DFT results

Crystal & Space group & Theory & Cell volume per atom [A^3/atom] & experimental value \\
\hline
NbRu2Al & P4/mmm & PBE & 14.8 & NbRu2Al (Fm-3m): volume 14.43 Å³/atom (diffraction) \\
CaF$_{2}$ & P4$_{2}$/mnm, #136 & PET-MAD-S 1.6+D3(BJ) (machine-learned potential) & 15.8 & CaF2 (Fm-3m): volume 13.58 Å³/atom (diffraction) \\